Q: What does HSE06+D3(BJ) give for C₂₆H₁₆O₂ (P2₁/c) ((010) in-plane biaxial strain of +3%)?
A: The V/N is 10 Å3/atom.
When unstrained C26H16O2 (P21/c) is measured, the volume is 10.26 Å³/atom (296 K, diffraction).

Q: What does DFT (r2SCAN) give for CoBiO (R-3m)?
A: The net magnetic moment μ is 0.9 Bohr magnetons per atom.

Task: estimate the DFT (PBEsol) result for Mg2CdZnTe4 (I-42m) (-1% biaxial strain in the (001) plane).
Answer: theoretical minimum vertical band gap 1.536 eV

Task: estimate the DFT (PBEsol) result for epsilon-cobalt metal (P4₁32) ((110) in-plane biaxial strain of -4.5%).
Answer: net magnetic moment μ 1.6 Bohr magnetons per atom
In the lab, unstrained Co (phase not stated) shows a saturation moment per atom of 1.71 μB (ground state).

Task: estimate the GFN1-xTB (tight binding) result for rock-salt titanium(IV) carbide (uniaxial strain ε = +0.5% along [110]).
Answer: V/N 10 Å3/atom
In experiments on unstrained TiC (Fm-3m), the volume is 10.13 Å³/atom (diffraction).

Task: estimate the DFT (r2SCAN) result for LaLuCu₂O₅ (Cm) (+3.6% axial strain along [010] at fixed cross-section).
Answer: density of states N(E) averaged over approximately E_F ± 0.2 eV 0.281 states/eV per atom, strain energy per atom 12.24 meV atom⁻¹ and uniaxial normal stress (compression negative) 8.410 GPa

Q: What does DFT (PBEsol) give for Cr3Si (Fm-3m) (remark: without LO-TO splitting)?
A: The top zone-centre optical mode is 390 cm^-1.

Q: What does DFT (r2SCAN) give for CoPt6Al (P4/mmm)?
A: The density of states N(E) averaged over approximately E_F ± 0.4 eV is 0.726 states/eV per atom and the largest on-site spin moment is 2.373 Bohr magnetons.